First-principles data

Sr₂Pd₃Ag (P6₃/mmc) by PBEsol with the coupling to phonons => Sommerfeld coefficient 6.48 mJ/(mol K²)
ZrSnO₄ (Pmn2₁) by an optimally tuned hybrid with spin-orbit coupling => calculated bandgap energy 4.73 eV
CaGaBr₃ (R3c) by DFT-r2SCAN => electron effective mass in the lightest direction 2.36 m_e, electron effective mass in the heaviest direction 2.48 m_e, electron density-of-states effective mass 8.03 m_e, CB to CB+1 separation ΔE at the CBM k-point 0.13 eV, closest approach in energy of the next band to the lowest conduction band in the vicinity of the CBM 0.00 eV, minimum eigenvalue of the hole effective-mass tensor 1.31 m_e
AlSnO₃ (P3̄1m) by r2SCAN+rVV10 => atomic volume 13.7 Å³/atom
LaGe₂O₅F (Cm), temperature: 300, grain: 20 by DFT-r2SCAN => maximum directional lattice thermal conductivity at room temperature from the Boltzmann transport equation with r2SCAN 3.77 W/(m K), Tr(κL)/3 of the isotopically pure material at room temperature (BTE, r2SCAN functional) 3.04 W/(m K), 4-phonon to total scattering rate ratio for heat-carrying modes (phonon BTE, r2SCAN, 300 K) 17 %, cutoff MFP giving half of the total lattice thermal conductivity at room temperature by the BTE with the r2SCAN meta-GGA 15.3 nm
Rb4BeP2 (R-3m) by r2SCAN+rVV10, Reuss's bound at 300 K => bulk modulus in the Reuss approximation at room temperature using r²SCAN with van der Waals corrections 16 GPa
SrAl₂Te₄ (I422) by r2SCAN+rVV10 with independent particles and HSE06's gap => high-frequency dielectric constant ε∞ in the independent-particle approximation 6.77, polarization anisotropy of the absorption onset 0.01 eV, theoretical maximum solar cell efficiency for a film 500 nm thick 3.2 %, abs. coeff. (589 nm) 0.00 per μm
PbCu₂O₂ (C2/c) by DFT-r2SCAN => electron density-of-states effective mass 0.44 m_e, electron effective mass in the lightest direction 0.33 m_e, electron effective mass in the heaviest direction 0.59 m_e, CB to CB+1 separation ΔE at the CBM k-point 1.02 eV, DOS effective mass md* for holes 8.00 m_e, minimum eigenvalue of the hole effective-mass tensor 1.25 m_e
SrPd₂Bi₂ (P4/nmm) by r2SCAN+rVV10 => calculated bandgap energy 0.00 eV; vs measured: band gap = 0 eV (CaBe2Ge2 type, a metal, no gap)
chalcopyrite CuBS₂ by DFT-r2SCAN => r2SCAN electronic dielectric constant 7.81
WC-type zirconium monotelluride by r2SCAN+D4 => energy width of the hyperbolic regime 0.00 eV, chroma √(a*² + b*²) 2, lightness L* 71, redness (a*) -1, CIE 1976 colour parameter b* 2, plasmonic FOM (−Re ε/Im ε) at 633 nm 0.00
indium(I) iodide (InI) (Cmcm) by PBEsol, of the electrons alone, at long wavelengths => refractive index (RI) 3.343, double refraction 0.348
Cu₂BeCl₄ (I4̄2m) by DFT-r2SCAN (remark: without LO-TO splitting) => highest-frequency Γ mode without LO–TO splitting 528 1/cm
NaHg₂ (P6/mmm) by DFT-r2SCAN => phonon-limited resistivity at room temperature along the most conductive direction (r2SCAN) 19.74 micro-ohm cm
LuNiBN (P4/nmm) by DFT-r2SCAN => energy width of the hyperbolic regime 0.00 eV, minimum plasma energy over polarizations 4.42 eV, plasmonic FOM (−Re ε/Im ε) at 633 nm 0.00
RbMnSe₂ (I4̄m2) by DFT-r2SCAN => ρ 4.36 g/cm3, signed distance to the hull of all other phases (positive above) 135 meV atom⁻¹, cohesion energy 3.23 eV/atom, density of states at the Fermi level 0.43 per eV per atom
ordered In₀.₅Ga₀.₅Cl₂ (Pnna) by DFT-HSE06 => calculated direct band gap 4.09 eV
BaPbLaF₇ (Cm) by DFT-r2SCAN => formation energy -3.80 eV/atom
cesium bromodiiodide (CsI₂Br) (R3m) by r2SCAN+rVV10 => dn_avg/dP 76.30 10⁻³ per GPa, highest AO figure of merit for longitudinal acoustic waves 240.16 10⁻¹⁵ s³/kg, highest value of the Brillouin figure n⁷p²/(ρv) 1805 10⁻⁹ m² s/kg
Cd(OH)2 (Fdd2) by r2SCAN+D4 => atomic volume 11.6 Å³/atom; vs measured: Cd(OH)2 (Cm): volume = 9.85 Å³/atom (diffraction)
Cs6HgTe4 (P63mc) by r2SCAN+rVV10 => formation energy -1.13 eV/atom
Hf3Se2S7 (P-1) by HSE06+D3 => calculated direct band gap 1.53 eV, calculated band gap with SOC 1.35 eV, ρ 6.31 g/cm3, signed distance to the hull of all other phases (positive above) 3 meV atom⁻¹
hcp Tc (P63/mmc) by r2SCAN+rVV10 => calculated bandgap energy 0.00 eV; vs measured: band gap = 0 eV (a metal, no gap)
V2O5 (P4/n) by DFT-r2SCAN (remark: without LO-TO splitting) => highest-frequency Γ mode without LO–TO splitting 1032 1/cm; vs measured: V2O5 (Pmmn): highest zone-centre phonon = 992 cm⁻¹ (Raman spectroscopy)
GdMnNiB₆ (Imm2) by DFT-r2SCAN => magnetic energy difference ΔE = E_other − EFM (lowest-energy other order) -29 meV per magnetic atom
Cu₂Ge₃As₄ (I4̄m2) by DFT-r2SCAN => formation energy -0.02 eV/atom
HgCd₂S₃ (P3m1) by DFT-HSE06 => calculated direct band gap 1.45 eV
SrLa5Cd2 (P4/mmm) by DFT-PBEsol => electron-phonon-coupling-weighted log-average phonon energy 5.8 meV, clean-limit London penetration depth 98 nm, ξ0 (clean limit) 20 nm, superconducting gap anisotropy on the Fermi surface 37 %, twice the first moment of the Eliashberg function α²F(ω) 67 meV²
MnSbS₂Br (C2/m) by r2SCAN+rVV10 => electron density-of-states effective mass 1.51 m_e, electron effective mass in the lightest direction 0.22 m_e, electron effective mass in the heaviest direction 5.84 m_e, CB to CB+1 separation ΔE at the CBM k-point 0.69 eV, DOS effective mass md* for holes 1.95 m_e, minimum eigenvalue of the hole effective-mass tensor 0.54 m_e
cubic perovskite SrTaO₃ (Pm3̄m) by DFT-PBE => formation energy -2.85 eV/atom
CuHg₂Se (R3̄m) by r2SCAN+rVV10 => ρ 8.86 g/cm3, signed distance to the hull of all other phases (positive above) 150 meV atom⁻¹, cohesion energy 2.06 eV/atom, density of states at the Fermi level 0.46 per eV per atom
SrSnP (P4/nmm) by DFT-PBEsol => electron-phonon-coupling-weighted log-average phonon energy 9.2 meV, clean-limit London penetration depth 58 nm, ξ0 (clean limit) 1361 nm, twice the first moment of the Eliashberg function α²F(ω) 79 meV²